{"formula": "BiInSb2Te6", "sg": "Imm2", "xc": "DFT (PBEsol)", "remark": "without LO-TO splitting", "ω_max(Γ) [cm⁻¹]": 138}
{"formula": "GeSi9C2", "sg": "Pmm2", "case": "+1.6% uniaxial strain along [100]", "xc": "DFT (PBEsol)", "remark": "without LO-TO splitting", "ω_max(Γ) [cm⁻¹]": 600}
{"formula": "TaSi5C4Ge2", "sg": "P3m1", "xc": "DFT (PBEsol)", "remark": "without LO-TO splitting", "ω_max(Γ) [cm⁻¹]": 839}
{"formula": "wurtzite ZnS", "sg": "P6₃mc, no. 186", "xc": "DFT (PBEsol)", "remark": "without LO-TO splitting", "ω_max(Γ) [cm⁻¹]": 337, "measured": "ZnS (F-43m): highest zone-centre phonon = 277 cm⁻¹ (Raman scattering at room temperature)"}
{"formula": "SnSi₃Ge₄", "sg": "P3m1, no. 156", "case": "at 1 GPa", "xc": "r2SCAN meta-GGA", "remark": "without LO-TO splitting", "ω_max(Γ) [cm⁻¹]": 462}
{"formula": "Al₂GaP₃", "sg": "Imm2, no. 44", "case": "at 8 GPa", "xc": "r2SCAN meta-GGA", "remark": "without LO-TO splitting", "ω_max(Γ) [cm⁻¹]": 495}
{"formula": "Cu2Sb-type AlMnGe", "sg": "P4/nmm, no. 129", "case": "-2% biaxial strain in the (110) plane", "xc": "DFT (PBEsol)", "remark": "without LO-TO splitting", "ω_max(Γ) [cm⁻¹]": 361}
{"formula": "Ag₂CaS₂", "sg": "P3̄m1, no. 164", "xc": "DFT (PBEsol)", "remark": "without LO-TO splitting", "ω_max(Γ) [cm⁻¹]": 259}
{"formula": "CrP", "sg": "Cmcm, no. 63", "xc": "HSE06 hybrid DFT", "remark": "without LO-TO splitting", "ω_max(Γ) [cm⁻¹]": 537}
{"formula": "Mn2C", "sg": "I4/mcm", "xc": "r2SCAN meta-GGA", "remark": "without LO-TO splitting", "ω_max(Γ) [cm⁻¹]": 407}
{"formula": "YLu3Sb2Te2", "sg": "Cm", "xc": "DFT (PBEsol)", "remark": "without LO-TO splitting", "ω_max(Γ) [cm⁻¹]": 175}
{"formula": "PbTe", "sg": "P6₃/mmc, no. 194", "case": "-1.6% uniaxial strain along [11-20]", "xc": "DFT-LDA", "remark": "without LO-TO splitting", "ω_max(Γ) [cm⁻¹]": 112, "measured": "unstrained PbTe (rocksalt, Fm-3m): highest zone-centre phonon = 25.81 cm⁻¹ (single crystal, 100 K, inelastic neutron scattering)"}
{"formula": "Zn₄PbTe₃Se₂", "sg": "C2/m, no. 12", "xc": "DFT (PBEsol)", "remark": "without LO-TO splitting", "ω_max(Γ) [cm⁻¹]": 167}
{"formula": "calcite-type CdCO₃", "xc": "PET-OMAD-S (machine-learned potential)", "remark": "without LO-TO splitting", "ω_max(Γ) [cm⁻¹]": 1378, "measured": "highest zone-centre phonon = 1393 cm⁻¹ (powder, Raman at ambient conditions)"}
{"formula": "PbZn3Se3Te", "sg": "R3m", "case": "on the lattice of CdZn3Se3Te", "xc": "r2SCAN meta-GGA", "remark": "without LO-TO splitting", "ω_max(Γ) [cm⁻¹]": 249}
{"formula": "AlCaSiN₃", "sg": "P2₁, no. 4", "xc": "HSE06 hybrid DFT", "remark": "without LO-TO splitting", "ω_max(Γ) [cm⁻¹]": 922}
{"formula": "TiCa₆S₈", "sg": "Fm3̄m, no. 225", "xc": "PET-OMat-S (machine-learned potential)", "remark": "without LO-TO splitting", "ω_max(Γ) [cm⁻¹]": 281}
{"formula": "Ca₂MgNBi", "sg": "P4/mmm, no. 123", "xc": "DFT-LDA", "remark": "without LO-TO splitting", "ω_max(Γ) [cm⁻¹]": 439}
{"formula": "AlIrRuTa", "sg": "Pmmm, no. 47", "xc": "HSE06 hybrid DFT", "remark": "without LO-TO splitting", "ω_max(Γ) [cm⁻¹]": 319}
{"formula": "AlAuZr", "sg": "P6₃/mmc, no. 194", "case": "+3% uniaxial strain along [11-20]", "xc": "DFT (PBEsol)", "remark": "without LO-TO splitting", "ω_max(Γ) [cm⁻¹]": 314}
{"formula": "chalcopyrite ZnSiN₂", "xc": "HSE06 hybrid DFT", "remark": "without LO-TO splitting", "ω_max(Γ) [cm⁻¹]": 903}
{"formula": "TiWNb₂Si₄", "sg": "Pmm2, no. 25", "xc": "DFT (PBEsol)", "remark": "without LO-TO splitting", "ω_max(Γ) [cm⁻¹]": 421}
{"formula": "InGaAl₃N₅", "sg": "Imm2, no. 44", "xc": "r2SCAN meta-GGA", "remark": "without LO-TO splitting", "ω_max(Γ) [cm⁻¹]": 766}
{"formula": "TiZrBa₂O₆", "sg": "Fm3̄m, no. 225", "xc": "DFT (PBEsol)", "remark": "without LO-TO splitting", "ω_max(Γ) [cm⁻¹]": 779}
{"formula": "AgZnAsO₄", "sg": "Cmcm, no. 63", "xc": "MACE-MPA-0+D3(BJ) (machine-learned potential)", "remark": "without LO-TO splitting", "ω_max(Γ) [cm⁻¹]": 814}
{"formula": "IrLaGeN", "sg": "P4/nmm, no. 129", "xc": "DFT (PBEsol)", "remark": "without LO-TO splitting", "ω_max(Γ) [cm⁻¹]": 665}
{"formula": "Ti4N3", "sg": "Cmmm", "xc": "r2SCAN meta-GGA", "remark": "without LO-TO splitting", "ω_max(Γ) [cm⁻¹]": 630}
{"formula": "InKO₂", "sg": "R3̄m, no. 166", "xc": "B3LYP", "remark": "without LO-TO splitting", "ω_max(Γ) [cm⁻¹]": 481}
{"formula": "α-Si₃N₄", "case": "+6.75% shear strain between [0001] and [11-20]", "xc": "DFT (PBEsol)", "remark": "without LO-TO splitting", "ω_max(Γ) [cm⁻¹]": 1017, "measured": "unstrained Si3N4 (P31c): highest zone-centre phonon = 1034 cm⁻¹ (powder, Raman spectroscopy at room temperature)"}
{"formula": "SnCuLa₃Se₇", "sg": "P6₃, no. 173", "case": "-3% uniaxial strain along [11-20]", "xc": "r2SCAN meta-GGA", "remark": "without LO-TO splitting", "ω_max(Γ) [cm⁻¹]": 252}
{"formula": "NbAsS", "sg": "Immm, no. 71", "case": "on the lattice of NbPS", "xc": "PET-MAD-S 1.6 (machine-learned potential)", "remark": "without LO-TO splitting", "ω_max(Γ) [cm⁻¹]": 409}
{"formula": "Sn₂BaCs₂Te₄", "sg": "C2/m, no. 12", "xc": "DFT (PBEsol)", "remark": "without LO-TO splitting", "ω_max(Γ) [cm⁻¹]": 159}